Calculated properties

- VAu2 [I4/mmm, No. 139]: r2SCAN (remark: not the ground state) magnetization M 0.74 μB/atom
- Sc6TaVO2 [Fm-3m]: HSE06 magnetization M 0.25 μB/atom
- NbCuCo4 [F-43m, No. 216]: HSE06 magnetization M 1.03 μB/atom
- MnO [F-43m]: LDA magnetization M 1.93 μB/atom
- ZrCo5 [F-43m]: PBEsol+SOC magnetization M 1.10 μB/atom
- Ge2MnTe4 [C2/m]: r²SCAN+rVV10 magnetization M 0.53 μB/atom
- ZrVSe3Te [P3m1, No. 156]: HSE12 magnetization M 0.22 μB/atom
- MoVS3Se [P3m1, No. 156]: PBEsol+SOC magnetization M 0.12 μB/atom
- Fe3Ge [Fm-3m]: N12 magnetization M 1.25 μB/atom [experimental value: saturation moment per atom = 1.323 μB (saturation magnetisation)]
- CoNiCu4 [P2/m, No. 10]: HISS (remark: doubtful: the cell isn't fully relaxed) magnetization M 0.48 μB/atom
- RuCo8 [I4/mmm, No. 139]: PBEsol magnetization M 1.40 μB/atom
- cubic MnZrF6: DD-r²SCANH magnetization M 0.62 μB/atom
- TiCr3N4 [Pm-3m, No. 221]: PBEsol+SOC (remark: not the ground state) magnetization M 0.95 μB/atom
- FePb [Cmmm, No. 65]: HSE06 magnetization M 1.49 μB/atom
- AgMn2GaSe4 [I-42m, No. 121], at the lattice parameters of AgCd2GaSe4: PBEsol magnetization M 1.25 μB/atom
- ErAuCu4 [F-43m]: WC magnetization M 0.42 μB/atom
- ordered CoPt4Zn0.5Cd0.5 [I4/mmm, No. 139]: PBEsol magnetization M 0.45 μB/atom
- B2 MnPd: rev-vdW-DF2 (remark: not the ground state) magnetization M 2.19 μB/atom
- Fe3Co2 [Fmmm, No. 69]: LDA (VWN) magnetization M 2.15 μB/atom
- Sr6AlFeO2 [Fm-3m, No. 225]: LDA magnetization M 0.00 μB/atom
- MnPd2In [Fm-3m, No. 225], under biaxial strain of -0.75% in the (001) plane: LAK magnetization M 1.09 μB/atom
- L12 PtNi3 [Pm-3m, No. 221]: PBEsol magnetization M 0.60 μB/atom [experimental value: saturation moment per atom = 0.415 μB (Cu3Au type, 0 K, ordered state)]
- TiNb2Co6Ga3 [Immm]: r²SCAN+rVV10 magnetization M 0.42 μB/atom
- IrNiCu [P3m1]: LDA magnetization M 0.09 μB/atom
- CoMo3 [Immm, No. 71], +1% strain along the [001] axis, no transverse cell relaxation: LDA magnetization M 0.29 μB/atom
- FeN4 [P-1, No. 2], under biaxial strain of -1% in the (001) plane: HSE06 magnetization M 0.00 μB/atom
- Mn2FeCoHfZrSi4 [P2]: WC magnetization M 0.62 μB/atom
- MnCoAs4 [P2/m, No. 10]: HSE06 magnetization M 0.20 μB/atom
- L21 MnIr2Ga: HSE06 magnetization M 1.08 μB/atom
- VMoSSe3 [P3m1, No. 156]: r²SCAN-L magnetization M 0.16 μB/atom
- CsOsF6 [R-3, No. 148], under uniaxial strain of +1.5% in the [1-100] direction: r²SCAN+D3(BJ)-ATM magnetization M 0.38 μB/atom
- Ti3Cu [Fm-3m, No. 225]: LDA magnetization M 0.00 μB/atom